With PBEsol+D3, we obtain for Sn₂GeSiO₈ (P1̄, No. 2) a calculated bandgap of 1.16 eV. With WC, we obtain for the (100) surface of CaCoNiAs2 (I-4m2) (4.0 Å film) (remark: doubtful) a net magnetization of 0.00 μB per atom. Calculations on an atomically thin sheet of MnPtS₄ (P2/m, No. 10) (layer number N = 1) with rev-vdW-DF2 (remark: doubtful) yield an electron effective mass of 0.99 m_0. Calculations on a (010) thin film of Li₂Ga (~9 Å thick, outermost Li replaced by Cd) with DFT-PBEsol (remark: doubtful) yield a density of electronic states g(E) within roughly 0.2 eV on either side of the Fermi level of 0.459 states/eV per atom. Calculations on the (100) TiTa surface (Cmmm, No. 65) (9.7 Å thick) with DFT-PBE yield a density of electronic states g(E) within roughly 0.2 eV on either side of the Fermi level of 1.525 states/eV per atom. With DFT-PBEsol, we obtain for the (110) FeNi₂ surface (Pmmm, No. 47) (4.0 Å thick) a density of electronic states g(E) within roughly 0.2 eV on either side of the Fermi level of 1.113 states/eV per atom, a spin polarization ratio near the Fermi energy of -64.56 % and a largest on-site spin moment of 2.804 μ_B. Calculations on Sn2GeSi5 (Pm) with DFT-HSE06 yield a calculated bandgap of 0.84 eV. Calculations on the (11-20) surface of Al5P3As2 (R3m) (5.9 Å film) with DFT-r2SCAN yield an ionization potential of 5.69 eV. Calculations on the (010) HfTiN surface (Cmmm, No. 65) (11.2 Å thick) with DFT-r2SCAN yield an electron work function of 3.61 eV. With HSE06@PBE, we obtain for the (101̄0) Li₃N surface (P6/mmm, No. 191) (18.8 Å thick) (remark: doubtful: the cell may not be fully relaxed) an ionization potential of 3.58 eV. Calculations on a neutral N vacancy (next to 1 In and 3 Y) in Y3Al2InN6 (P31m) (36-atom cell, from the pure elements) with DFT-PBEsol yield a defect formation enthalpy ΔHf of 2.00 eV. Calculations on the (100) LaRhGe₃ surface (I4mm, No. 107) (8.9 Å thick) with DFT-r2SCAN (remark: doubtful) yield a density of electronic states g(E) within roughly 0.2 eV on either side of the Fermi level of 0.434 states/eV per atom. Calculations on an atomically thin sheet of WSSe (P3̄m1, No. 164) (2 monolayers) with PBE+D3(BJ) yield an electron affinity of 3.40 eV. With RPBE, we obtain for the (100) ZrNiGe₂ surface (Pmn2₁, No. 31) (5.9 Å thick) an electron work function of 3.96 eV. With HSEsol, we obtain for the (0001) α-quartz SiO₂ surface (P3₂21, No. 154) (7.4 Å thick) a calculated lowest direct bandgap of 5.133 eV. In experiments on bulk SiO2 (P42/mnm), the optical gap is 8.75 eV (single crystal, 290 K, optical absorption threshold). Calculations on Sc₂In₃AlN₆ (P3m1, No. 156) with PET-MAD-S 1.6 (machine-learned potential) yield a single-crystal elastic constant C44 of 111.3 GPa and a Poisson's ratio from the Hill-averaged bulk and shear moduli of 0.253. With DFT-PBE, we obtain for Cd substituting for Li (Cd_Li) (site 2 of 5) in Li₅CuCl₆ (P3m1, No. 156) (site fraction 1/15) a largest on-site spin moment of 0.236 μ_B. Calculations on the (0001) hcp In surface (15.8 Å thick) with DFT-PBEsol (remark: doubtful) yield an electron work function of 3.93 eV. When In (I4/mmm) is measured, the work function is 4.12 eV. With DFT-PBE, we obtain for the (100) surface of D022 TaPd3 (I4/mmm) (7.9 Å film) a γ_surf of 2.07 J/m2. With revPBE, we obtain for ScInGa₂Al₄O₁₂ (P1, No. 1) an electron effective mass of 0.35 m_0. With DFT-PBEsol, we obtain for Mo3W (Fm-3m) a density of electronic states g(E) within roughly 0.4 eV on either side of the Fermi level of 0.588 states/eV per atom, a Drude plasma energy ħω_p averaged over directions of 7.793 eV, a ρ × λ (directional average) of 6.975 10⁻¹⁶ Ω m² and an alloy formation energy referenced to the Im3̄m phases of molybdenum and tungsten of -4.823 meV per atom. Calculations on the (11-20) surface of FePd (R-3m) (6.7 Å film) with DFT (LDA) (remark: doubtful: it includes the strain energy of another functional's geometry) yield a γ_surf of 2.45 J/m2. With PET-MAD-S 1.6 (machine-learned potential), we obtain for Ti₂GaAl (Pmmm, No. 47) a bulk modulus K of 111 GPa. With DFT (LDA), we obtain for InPdAu3Sn3 (Pm) a density of electronic states g(E) within roughly 0.4 eV on either side of the Fermi level of 0.379 states/eV per atom.